Simulation summary

When Ca4PSbO (I4mm, #107) (+1.6% biaxial strain in the (001) plane) is calculated with r²SCAN+rVV10, the calculated smallest direct gap is 1.672 eV.
We ran GW (G0W0 from PBE) on BaSrHfTiO6 (F-43m) and found that its calculated smallest direct gap is 3.897 eV.
When LiBr (F-43m) is calculated with PBEsol, the calculated smallest direct gap is 4.859 eV. In experiments on LiBr (NaCl structure, Fm-3m), the band gap is 7.95 eV.
We ran HSE06@PBE on Ga4TeSe3 (P3m1, #156) and found that its calculated smallest direct gap is 1.094 eV.
When Mo3WTe8 (Imm2, #44) is calculated with LDA, the calculated smallest direct gap is 0.939 eV.
We ran HSEsol on Sc2AlN3 (P-3m1) and found that its calculated smallest direct gap is 2.999 eV.
When InAlO3 (R3c, #161) (+4.5% biaxial strain in the (11-20) plane) is calculated with HSE06, the calculated smallest direct gap is 3.759 eV.
We ran HSE06@PBE on InGaAl8As10 (Cm, #8) (+1% biaxial strain in the (100) plane) and found that its calculated smallest direct gap is 1.790 eV.
We ran HSE06 on TaOBr3 (C2/m, #12) and found that its calculated smallest direct gap is 2.918 eV.
We ran PBEsol on double perovskite Sr2AlSbO6 and found that its calculated smallest direct gap is 1.787 eV.
We ran TPSS on GeSi9 (I-4m2, #119) and found that its calculated smallest direct gap is 0.569 eV.
We ran HSE03 on YScB2O6 (R-3, #148) (+3% biaxial strain in the (0001) plane, other dimensions held) and found that its calculated smallest direct gap is 5.935 eV.
We ran PBE on TaNb2VO10 (Pm) and found that its calculated smallest direct gap is 2.160 eV.
We ran PBE on β-Si3N4 (P63/m, #176) (+1% uniaxial strain along [1-100]) and found that its calculated smallest direct gap is 4.466 eV. Measurements on unstrained Si3N4 (Fd-3m) find a band gap of 5.05 eV.
We ran HSE06@PBE on Na2TaNbO6 (R3) (+3% biaxial strain in the (0001) plane) and found that its calculated smallest direct gap is 4.439 eV.
When PbZrO3 (Amm2, #38) (+3.38% shear strain between [001] and [010]) is calculated with PBE, the calculated smallest direct gap is 2.897 eV.
We ran HSE06@PBE on SnSiC2 (P3m1, #156) (-2% uniaxial strain along [0001]) and found that its calculated smallest direct gap is 2.914 eV.
We ran mBJ on In2TeSe (R3m, #160) and found that its calculated smallest direct gap is 0.727 eV.
When LuScZr2O7 (Imma, #74) is calculated with r²SCAN0, the calculated smallest direct gap is 4.652 eV.
We ran PBEsol on HfZrN2O (Cm, #8) (+3% biaxial strain in the (010) plane) and found that its calculated smallest direct gap is 1.915 eV.
When Hf3TiO8 (Pmm2, #25) is calculated with PBE, the calculated smallest direct gap is 2.805 eV.
We ran PBE0 on HfS3 (P21/m, #11) (+4.5% biaxial strain in the (001) plane, other dimensions held) and found that its calculated smallest direct gap is 3.016 eV. In the lab, HfS3 (monoclinic ZrSe3-type, P21/m) shows a smallest direct gap of 2.3 eV (nanostructure, UV-vis-NIR absorption).
When rutile HfO2 (P42/mnm, #136) (on the lattice of NbO2) is calculated with PBE, the calculated smallest direct gap is 3.380 eV. In experiments on unstrained HfO2 (phase not stated), the smallest direct gap is 5.9 eV.
We ran LDA on AlB2N3 (Cm, #8) (-1.2% biaxial strain in the (001) plane) and found that its calculated smallest direct gap is 3.647 eV.